Computed values

orthorhombic ordered Sn₀.₂₅Si₀.₇₅O₂ (Cmmm), -0.8% strain applied along the [001] axis; LDA; theoretical band gap: 3.77 eV
PdCoO₂ delafossite, -1.5% strain applied along the [1-100] axis; PBEsol; theoretical band gap: 0.00 eV [lab value: unstrained PdCoO2 (R-3m): band gap = 0 eV (a metal, no gap)]
InGaO₃ II, +0.5% strain applied along the [0001] axis; PBEsol; theoretical band gap: 1.48 eV [lab value: unstrained InGaO3 (β-Ga2O3 type, C2/m): band gap = 3.3 eV (approximate)]
gamma-TeO2 (P212121), +1.5% biaxial strain in the (001) plane; PBE+D3(BJ); theoretical band gap: 2.87 eV [lab value: unstrained TeO2 (P41212): band gap = 3.58 eV (powder, 295 K, diffuse reflectance)]
orthorhombic ordered Ba₂Sb₀.₅As₀.₂₅P₀.₂₅ (Amm2); rSCAN; theoretical band gap: 0.00 eV
hexagonal C2 Si1 Ta1 Ti2 (P-6m2), +1.6% [11-20] uniaxial strain, lateral dimensions fixed; LAK; theoretical band gap: 0.00 eV
rhombohedral Ge1 S4 Sb2 (R3m), -2.4% isotropic strain within the (0001) plane; LDA (remark: doubtful: the gap is so narrow that the bands may be crossed or inverted); theoretical band gap: 0.05 eV
hexagonal Al3 C3 Lu1 (P6₃/mmc), at the lattice parameters of ScAl₃C₃; PBE; theoretical band gap: 0.00 eV
hexagonal Cl1 P1 Rb4 (P-6m2); LDA; theoretical band gap: 0.00 eV
Mn3Fe3Ga2 (C2/m), +1.6% biaxial strain in the (010) plane; optB86b-vdW; theoretical band gap: 0.00 eV
monoclinic ordered Ge₀.₅Si₀.₅O₂ (P2₁), +3% isotropic strain within the (001) plane; PBEsol; theoretical band gap: 4.19 eV
monoclinic ordered Mg₀.₅Hg₀.₅O₅ (C2/m); PBE+D3(BJ); theoretical band gap: 0.00 eV
YScGa4N6 (Cm), -2.4% biaxial strain in the (001) plane; PBE; theoretical band gap: 2.69 eV
hexagonal F2 K1 P1 Pb2 (P-6m2), pressurized to 2 GPa; AM05; theoretical band gap: 0.35 eV
orthorhombic O3 S3 W2 (Cmm2), -1% strain applied along the [010] axis; PBEsol; theoretical band gap: 0.00 eV
hexagonal Ba1 La3 S1 Sb3 (P-6m2); HSE06; theoretical band gap: 0.91 eV
rhombohedral ordered Ga₀.₅Al₀.₅As₀.₅Sb₀.₅ (R3m); HSE06@PBE; theoretical band gap: 0.86 eV
Sr2TiNbO6 (P4/mmm), +1.5% uniaxial strain along [100]; PW91; theoretical band gap: 0.00 eV
SrCa2F6 (I4/mmm), -2% biaxial strain in the (001) plane; PBE0; theoretical band gap: 9.75 eV
tetragonal ordered Sr₀.₅Ca₀.₅GaHF₄ (I4/mmm), +2% isotropic strain within the (100) plane; PBE; theoretical band gap: 4.45 eV
wurtzite gallium antimonide; BLYP; theoretical band gap: 0.00 eV [lab value: GaSb (P63mc): band gap = 0.84 eV (nanostructure, monochromated valence EELS onset)]
Ga3AlN4 (Pm), -2.25% biaxial strain in the (001) plane; GW (G0W0 from PBE); theoretical band gap: 3.89 eV [lab value: Ga3AlN4 (alloy, P63mc): band gap = 3.95 eV (film, 106 nm, 300 K, spectroscopic ellipsometry)]
cubic ordered Si₀.₆₂₅Ge₀.₃₇₅ (P-43m), -0.75% strain applied along the [110] axis; GW (G0W0 from PBEsol); theoretical band gap: 0.80 eV
tetragonal ordered Ba₀.₅Sr₀.₅TiO₃ (P4/mmm), +4.5% shear deformation between [110] and [001]; PBEsol; theoretical band gap: 1.73 eV [lab value: Ba0.5Sr0.5TiO3 (alloy, Pm-3m): optical gap = 3.96 eV (film)]
hexagonal titania (TiO₂) (P6₂22); PBEsol; theoretical band gap: 3.25 eV [lab value: TiO2 (phase not stated): band gap = 3.03 eV (0 K, direct)]
trigonal ordered In₀.₅Sc₀.₅N (P3m1); HSEsol; theoretical band gap: 2.45 eV
Sc4In3N7 (R3m); PBE; theoretical band gap: 0.82 eV
hexagonal boron nitride; HSE06; theoretical band gap: 4.79 eV [lab value: band gap = 5.8 eV (hexagonal, 298 K)]
zinc-blende cadmium telluride; HSE06@PBE; theoretical band gap: 1.26 eV [lab value: band gap = 1.45 eV (cubic)]
cubic ordered Mg₂Sn₀.₅Si₀.₅O₄ (F-43m); HSEsol; theoretical band gap: 4.88 eV
orthorhombic Ge1 Mo1 Si3 Ti3 (Pmm2); PBEsol; theoretical band gap: 0.00 eV
monoclinic C4 Cr1 Ti2 V1 (C2/m), -0.8% isotropic strain within the (100) plane; LDA; theoretical band gap: 0.00 eV